Calculated properties

LDA gives GaAlP2 (P3m1) a V/N of 19.9 Å^3/atom.
GW (G0W0@PBE) predicts that Li2PNbS6 (R3) (+2% uniaxial strain along [1-100]) has a calculated E_gap of 1.37 eV.
PET-MAD-S 1.6 (machine-learned potential) predicts that Li3WF6 (Fm-3m) has a lowest zone-center optical phonon frequency (negative if imaginary) of -240.2 1/cm.
LDA predicts that CoPbH3 (Cmcm) (pressure: 4 GPa) has a V/N of 9.6 Å^3/atom.
As measured, AlN (P63mc) has a shear modulus of 131 GPa (ceramic, average over several tests, plate impact tests) and a Young's modulus of 320 GPa (295 K, ultrasonic pulse-echo overlap). PBE predicts that AlN (Fm-3m) has a VRH shear modulus G of 215.1 GPa, a Young's modulus (Voigt–Reuss–Hill average) of 502.4 GPa, an elastic stiffness constant C11 of 422.5 GPa, an elastic stiffness constant C12 of 166.6 GPa and an elastic stiffness constant C44 of 304.7 GPa.
PBEsol gives MnFeNi6 (P4/mmm) a lattice parameter along the a axis of 3.505 Å, a unit-cell edge length c of 7.016 Å, a density of 8.917 g/cm³ and a mean nearest-neighbor separation of 2.466 Å.
PW91 gives HfZrO4 (P-4m2) (-1% strain applied along the [001] axis) a calculated E_gap of 4.20 eV.
r2SCAN predicts that MnP-type NiSi (Pnma) (-3% biaxial strain in the (010) plane) (remark: doubtful: the k-mesh, or the interpolation on it, may be too coarse) has a density of states within about 0.2 eV of the Fermi energy of 0.219 states/eV per atom.